* intermetallic Ti2Co (space group I4/mmm), at 4 gigapascals: OFR2 volume 13.6 Å³ per atom [expt.: Ti2Co (Fd-3m) at ambient pressure: volume 12.70 Å³/atom (diffraction)]
* GeO8SiSr4 (space group F222): r2SCAN volume 15.6 Å³ per atom
* Ca2InGaAs2 (calcium indium gallium arsenide) (space group P4mm), at 3 gigapascals: LDA volume 22.7 Å³ per atom
* PbFe2I6 (lead iron iodide) (space group C2/m): optB88-vdW volume 35.8 Å³ per atom
* As3BGa2 (space group I-4m2), +3% (001) biaxial strain: PBEsol+D3(BJ) volume 19.8 Å³ per atom
* intermetallic Zr2PdAl3 (space group R-3m): PBEsol volume 17.0 Å³ per atom
* Ti5Ga (space group Cmmm), +3% uniaxial strain along [001]: r2SCAN volume 16.7 Å³ per atom
* MgCuAl (space group Imma): vdW-DF2 volume 16.6 Å³ per atom
* Al4As3P (space group R3m), +1% (0001) biaxial strain: PET-OMAD-S (machine-learned potential) volume 22.6 Å³ per atom
* AcF2I (space group P-3m1), uniaxial strain ∥ [1-100]: -0.8%: rVV10 volume 24.3 Å³ per atom
* AgCuF6 (silver copper fluoride) (space group R-3): HISS volume 12.8 Å³ per atom
* Au3Cu3Hf3Ti2Zr (space group Cmm2), uniaxial strain ∥ [001]: -1.2%: PBEsol volume 16.8 Å³ per atom